According to r2SCAN meta-GGA, SrBiAs in Cmcm has a unit-cell edge length a of 4.528 Å, a unit cell dimension b of 18.49 Å and a c of 4.411 Å.
At the HSE06 hybrid DFT level, the point defect Br_Cl (site 2 of 3) in Nb2Cs5S4Cl9 in Immm (1 in 18) shows a unit-cell edge length a of 7.436 Å, a unit cell dimension b of 10.56 Å, a c of 16.56 Å, a mean dopant–nearest-neighbour distance of 2.808 Å and a volumetric strain based on volume per atom of 0.624 %.
According to HSE06 hybrid DFT, the point defect Y_La in monoclinic lanthanum tantalate in P2_1/c (12.5% Y) has a unit-cell edge length a of 7.692 Å, a unit cell dimension b of 5.533 Å, a c of 7.759 Å, a mean distance between the dopant and its 8 nearest neighbours of 2.478 Å and a volumetric strain based on volume per atom of -0.892 %.
According to r2SCAN meta-GGA, the point defect Ge_B (site 5 of 5) in MgB7 (magnesium heptaboride) in Imma (1 in 56) has a unit-cell edge length a of 6.012 Å, a unit cell dimension b of 10.55 Å, a c of 8.135 Å, a mean distance between the dopant and its 6 nearest neighbours of 2.034 Å and a volumetric strain based on volume per atom of 2.484 %.
According to r2SCAN meta-GGA, pseudo-hollandite Cr5TlS8 (remark: not the ground state) has a unit-cell edge length a of 18.00 Å, a unit cell dimension b of 3.484 Å and a c of 8.725 Å. Measurements on it find a = 17.767, b = 3.431, c = 8.594 Å (on the paper's own axes).
According to r2SCAN meta-GGA, the point defect Rb_Cs in PdCs2I2Cl4 in I4/mmm (1 in 8) has a unit-cell edge length a of 8.200 Å, a c of 8.904 Å, a mean distance between the dopant and its 18 nearest neighbours of 4.066 Å and a volumetric strain based on volume per atom of -0.696 %.
At the r²SCAN+rVV10 level, Ge6SnSe8 in R-3 shows a unit-cell edge length a of 9.190 Å, a c of 15.93 Å, a density ρ of 5.073 g cm⁻³, an average distance from each atom to its closest neighbor of 2.537 Å and an average spacing between neighboring layers of 5.309 Å.
At the r2SCAN meta-GGA level, SnTi2 in P6_3/mmc shows a unit-cell edge length a of 4.734 Å, a c of 5.623 Å, a density ρ of 6.526 g cm⁻³, an average distance from each atom to its closest neighbor of 2.759 Å and a mean Ti–neighbor distance (11 nearest neighbors) of 2.979 Å. Measurements on SnTi2 (P63/mmc) find a = 4.65 Å (hP6).
At the GGA-PBEsol level, the point defect Ga_Cd (site 1 of 3) in In2Cd3GeO8 in P1 (1 in 6) shows a unit-cell edge length a of 3.379 Å, a unit cell dimension b of 6.195 Å, a c of 9.119 Å, a mean distance between the dopant and its 4 nearest neighbours of 1.892 Å and a volumetric strain based on volume per atom of -1.312 %.
At the GGA-PBEsol level, InRh2U2 in P4/mbm shows a unit-cell edge length a of 7.542 Å and a c of 3.478 Å. Experimentally, InRh2U2 (P4/mbm) has a = 7.553 Å (X-ray diffraction).
At the r2SCAN meta-GGA level, Ta2WMo in F-43m shows a unit-cell edge length a of 6.438 Å.
At the r2SCAN meta-GGA level, S substituting for P (site 2 of 2) in GaAl5N4P2 in Cm (1 in 8) shows a unit-cell edge length a of 17.72 Å, a unit cell dimension b of 3.358 Å, a c of 5.404 Å, a mean distance between the dopant and its 4 nearest neighbours of 2.349 Å and a volumetric strain based on volume per atom of 0.194 %.
At the r²SCAN+D3(BJ) level, Re substituting for Mo in SnW2MoS8 in P-6m2 (1 in 4) shows a unit-cell edge length a of 3.274 Å, a c of 24.60 Å, a mean distance between the dopant and its 6 nearest neighbours of 2.394 Å and a volumetric strain based on volume per atom of 0.093 %.
At the r2SCAN meta-GGA level, the point defect C_N in CdCo3N in Pm-3m (1 in 7) shows a unit-cell edge length a of 3.832 Å, a mean distance between the dopant and its 6 nearest neighbours of 1.925 Å and a volumetric strain based on volume per atom of 0.874 %.
According to GGA-PBEsol, a (001) film of Ag4Cu (about 9 Å thick ({111} on the underlying cubic axes)) has a unit-cell edge length a of 4.878 Å, a unit cell dimension b of 7.408 Å, an average distance from each atom to its closest neighbor of 2.698 Å and a thickness between the outermost atoms of 6.961 Å.
At the GGA-PBEsol level, the point defect Ni_Rh in B2 RhMn (1 in 16) shows a unit-cell edge length a of 2.983 Å, a mean distance between the dopant and its 8 nearest neighbours of 2.559 Å and a volumetric strain based on volume per atom of -0.447 %.
At the HSE06 hybrid DFT level, Rb substituting for K in K2CoS2 in Ibam (1 in 12) (remark: not the ground state) shows a unit-cell edge length a of 6.800 Å, a unit cell dimension b of 12.68 Å, a c of 6.197 Å, a mean distance between the dopant and its 10 nearest neighbours of 3.476 Å and a volumetric strain based on volume per atom of 0.852 %.
According to r2SCAN meta-GGA, Ag2Pt3 in R-3m has a unit-cell edge length a of 2.782 Å and a c of 35.49 Å.
According to r2SCAN meta-GGA, AgIrMoW in Pmm2 has a unit-cell edge length a of 2.756 Å, a unit cell dimension b of 4.499 Å and a c of 10.01 Å.
At the r²SCAN+D3(BJ) level, the point defect S_Br in PdSe6Br2 in P-1 (1 in 6) shows a unit-cell edge length a of 4.421 Å, a unit cell dimension b of 7.506 Å, a c of 7.898 Å, a mean dopant–nearest-neighbour distance of 2.193 Å and a volumetric strain based on volume per atom of -1.161 %.
According to r2SCAN meta-GGA, the point defect Al_Si in Cu2SiO3 in Cmc2_1 (1 in 6) has a unit-cell edge length a of 10.73 Å, a unit cell dimension b of 5.357 Å, a c of 5.047 Å, a mean distance between the dopant and its 4 nearest neighbours of 1.755 Å and a volumetric strain based on volume per atom of 1.385 %.
At the r2SCAN meta-GGA level, the point defect Cd_Zn in SnZnAg2Te4 in I-42m (1 in 4) shows a unit-cell edge length a of 6.323 Å, a c of 13.05 Å, a mean distance between the dopant and its 4 nearest neighbours of 2.840 Å and a volumetric strain based on volume per atom of 1.352 %.
At the GGA-PBEsol level, the point defect B_Ge (site 5 of 6) in GeS2 (germanium disulfide) in Pc (1 in 12) shows a unit-cell edge length a of 6.783 Å, a unit cell dimension b of 22.14 Å, a c of 6.784 Å, a mean distance between the dopant and its 4 nearest neighbours of 1.914 Å and a volumetric strain based on volume per atom of -1.466 %.
According to r2SCAN meta-GGA, the point defect Si_C in InYb3C in Pm-3m (1 in 7) has a unit-cell edge length a of 4.961 Å, a mean distance between the dopant and its 6 nearest neighbours of 2.699 Å and a volumetric strain based on volume per atom of 4.427 %.
At the HSE06 hybrid DFT level, zinc-blende indium phosphide in F-43m shows a unit-cell edge length a of 5.902 Å, a density ρ of 4.711 g cm⁻³, an average distance from each atom to its closest neighbor of 2.556 Å and a minimum distance between any two atoms of 2.556 Å. Measurements on it find a = 5.868 Å (zincblende, 77 K) and a density of 4.78 g/cm³ (zincblende).
At the r2SCAN meta-GGA level, MnZr3Sc3Sb2 in P-62m shows a unit-cell edge length a of 7.672 Å and a c of 3.986 Å.
According to r2SCAN meta-GGA, Zr5Ge3 in P6_3/mcm has a unit-cell edge length a of 8.077 Å and a c of 5.625 Å. Experiment gives it a = 8.01 Å (D8_8).
At the r²SCAN+D3(BJ) level, Pt2ZrSe4Te2 in P3m1 shows a unit-cell edge length a of 3.819 Å and a c of 16.97 Å.
According to HSE06 hybrid DFT, Mo substituting for As in NaNiAsO4 in R-3 (1 in 6) has a unit-cell edge length a of 4.998 Å, a c of 26.38 Å, a mean distance between the dopant and its 4 nearest neighbours of 1.818 Å and a volumetric strain based on volume per atom of 1.270 %.
At the r2SCAN meta-GGA level, InZnZr2 in Pmmm shows a unit-cell edge length a of 3.137 Å, a unit cell dimension b of 4.139 Å, a c of 6.217 Å, a density ρ of 7.459 g cm⁻³, an average distance from each atom to its closest neighbor of 2.999 Å and a minimum distance between any two atoms of 2.971 Å.
At the r2SCAN meta-GGA level, the point defect Bi_Cu in Ni2CuTeO6 in R3 (1 in 4) shows a unit-cell edge length a of 5.196 Å, a c of 14.26 Å, a mean distance between the dopant and its 3 nearest neighbours of 2.230 Å and a volumetric strain based on volume per atom of 6.449 %.
At the r²SCAN+rVV10 level, the point defect Sb_W in VMo2WTe8 in P-6m2 (1 in 4) shows a unit-cell edge length a of 3.570 Å, a c of 28.77 Å, a mean distance between the dopant and its 6 nearest neighbours of 3.011 Å and a volumetric strain based on volume per atom of 2.676 %.